How well do first-principles methods describe lawrencite (FeCl2) (R-3m)?

Volume
- calculated, rev-vdW-DF2: 20.47 Å³/atom
- calculated, vdW-DF3-opt2: 20.17 Å³/atom
- calculated, PBEsol: 20.9 Å³/atom
- calculated, r2SCAN+U+rVV10: 21.61 Å³/atom
- calculated, r2SCAN: 22.39 Å³/atom
- calculated, PBE0: 24.96 Å³/atom
- calculated, PBE+U: 26.11 Å³/atom
- calculated, PBE: 24.61 Å³/atom
- calculated, BEEF-vdW: 22.94 Å³/atom
- calculated, PET-OMATPES (a learned potential that was trained on r2SCAN), at its own relaxed structure and not DFT's: 22.13 Å³/atom
- calculated, LDA: 18.73 Å³/atom
- calculated, B3LYP: 33.37 Å³/atom
- calculated, vdW-DF2: 22.95 Å³/atom
- calculated, HSE06: 24.98 Å³/atom
- expt.: 21.91 Å³/atom (diffraction)

Net moment
- calculated, BEEF-vdW: 1.333 μB/atom
- calculated, PBE: 1.333 μB/atom
- calculated, B3LYP: 1.333 μB/atom
- calculated, RPBE: 1.333 μB/atom
- expt.: 1.467 μB (saturation moment per atom, single crystal, in a saturating field, 4.2 K, saturation magnetisation above the metamagnetic transition)

Density
- calculated, r2SCAN: 3.13 g/cm³
- expt.: 3.16 g/cm³ (lawrencite, specific gravity)

Lattice constant c
- calculated, PBE0: 19.9 Å
- calculated, LDA: 17.18 Å
- calculated, optB86b-vdW: 17.58 Å
- calculated, vdW-DF3-opt2: 17.47 Å
- calculated, r2SCAN: 18.24 Å
- calculated, rev-vdW-DF2: 17.61 Å
- calculated, BEEF-vdW: 18.45 Å
- calculated, HSE06: 19.9 Å
- calculated, PBE: 20.5 Å
- calculated, vdW-DF2: 17.83 Å
- calculated, r2SCAN0: 18.27 Å
- calculated, optB88-vdW: 17.55 Å
- calculated, r2SCAN+D4: 17.6 Å
- calculated, HSEsol: 18.76 Å
- expt.: 17.58 Å (lawrencite, 298 K, X-ray diffraction)
- expt.: 17.56 Å (lawrencite)
- expt.: 17.6 Å (CdCl2 type, 298 K)

Formation energy
- calculated, rev-vdW-DF2: -0.865 eV/atom
- calculated, LAK: -1.242 eV/atom
- calculated, r2SCAN+rVV10: -1.148 eV/atom
- calculated, rVV10: -0.886 eV/atom
- calculated, BEEF-vdW: -0.88 eV/atom
- calculated, PBEsol: -0.742 eV/atom
- calculated, BEEF-vdW, with its ensemble's spread: -0.879 eV/atom
- calculated, PBE0: -1.322 eV/atom
- calculated, r2SCAN: -1.099 eV/atom
- calculated, optB88-vdW: -0.946 eV/atom
- calculated, LDA: -0.779 eV/atom
- calculated, r2SCAN+U+rVV10: -1.218 eV/atom
- calculated, HSE06: -1.315 eV/atom
- calculated, PBE: -0.755 eV/atom
- expt.: -341 kJ/mol, or -1.178 eV/atom (formation enthalpy, hexagonal, 298 K)
- expt.: -341.8 kJ/mol, or -1.181 eV/atom (formation enthalpy, 298 K, review of thermochemical data)
- expt.: -342 kJ/mol, or -1.18 eV/atom (formation enthalpy, 298 K)

Lattice constant a
- calculated, rVV10: 3.54 Å
- calculated, vdW-DF3-opt2: 3.464 Å
- calculated, r2SCAN0: 3.6 Å
- calculated, BEEF-vdW: 3.595 Å
- calculated, r2SCANh: 3.586 Å
- calculated, r2SCAN+D4: 3.554 Å
- calculated, PBE0: 3.61 Å
- calculated, HSEsol: 3.556 Å
- calculated, PBE: 3.532 Å
- calculated, LDA: 3.367 Å
- calculated, vdW-DF2: 3.658 Å
- calculated, optB88-vdW: 3.507 Å
- calculated, r2SCAN: 3.571 Å
- calculated, HSE06: 3.612 Å
- expt.: 3.579 Å (CdCl2 type)
- expt.: 3.58 Å (CdCl2 type, X-ray powder diffraction)

Cohesive energy
- calculated, r2SCAN+rVV10: 3.66 eV/atom
- calculated, r2SCAN: 3.52 eV/atom
- expt.: 234 kcal/mol, or 3.38 eV per atom (298 K)
- expt.: 3.47 eV per atom (heats of formation)